DFT results

## rhombohedral Sb (R-3m), -1% equibiaxial strain in (11-20)
r2SCAN+D3(BJ)-ATM results
total energy per atom referenced to zero strain: 1.539 meV per atom
mean biaxial stress (tension positive): -0.803 GPa

## orthorhombic SrCdCu4O6 (Pmm2), (001) plane strained biaxially by +3.6%, remaining dimensions unchanged
DFT (r2SCAN) results
lowest zone-center optical phonon frequency (negative if imaginary): 52.75 cm-1

## tetragonal Mo2Co2PtNi (P4/mmm)
r2SCAN+rVV10 results
remark: doubtful: it includes the strain energy of another functional's geometry
E_f: 0.20 eV atom⁻¹

## monoclinic TiAu2 (P2/m)
DFT (r2SCAN) results
volume per atom: 17.2 Å³ per atom
lab value: TiAu2 (I4/mmm): volume 16.74 Å³/atom (diffraction)

## rhombohedral ordered PtGeTe0.25S0.75 (R3)
r2SCAN+SOC results
volume per atom: 18.1 Å³ per atom

## BaCu3O4 (Cmmm), +4.5% uniaxial strain along [001], other dimensions held
hybrid DFT (HSE06) results
remark: doubtful
net magnetization: 0.12 μB per atom

## AlB3NAs3 (Pm)
GFN1-xTB (tight binding) results
remark: without LO-TO splitting
maximum zone-center phonon frequency (no LO-TO splitting): 842 cm-1

## tetragonal HfZrMoRh (P4mm)
optB86b-vdW results
calculated E_gap: 0.00 eV

## monoclinic MgPb2SnS4 (C2/m)
mBEEF results
remark: doubtful: it includes the strain energy of another functional's geometry
E_f: -0.70 eV atom⁻¹

## cubic CoIn (Pm-3m), in the RhIn lattice
r2SCAN+rVV10 results
DOS near EF (about ±0.2 eV): 0.844 states/eV per atom
Fermi velocity averaged over the Fermi surface: 4.209 10⁵ m/s
spin polarisation in the vicinity of the Fermi level: -57.27 %
maximum local spin moment: 1.193 μB

## monoclinic ScBiSb2Se2Te4 (Pm), +1.5% equibiaxial strain in (010)
rMS-RPBEl results
calculated lowest direct band-gap energy E_dir: 0.877 eV

## monoclinic LuScIn4S8 (C2/m), -2% equibiaxial strain in (010)
DFT (PBEsol) results
remark: without LO-TO splitting
maximum zone-center phonon frequency (no LO-TO splitting): 301 cm-1

## trigonal Ba3S2Se (P-3m1)
DFT (PBEsol) results
εs: 14.3

## rhombohedral Li4NI (R-3m)
DFT (r2SCAN) results
volume per atom: 15.5 Å³ per atom

## rhombohedral InGa5P6 (R3)
DFT (r2SCAN) results
remark: without LO-TO splitting
maximum zone-center phonon frequency (no LO-TO splitting): 385 cm-1

## ScCo2Al (Fm-3m), on the lattice of ScCo2Sn
DFT (PBEsol) results
DOS near EF (about ±0.2 eV): 0.303 states/eV per atom
Fermi velocity averaged over the Fermi surface: 2.870 10⁵ m/s
maximum local spin moment: 0.000 μB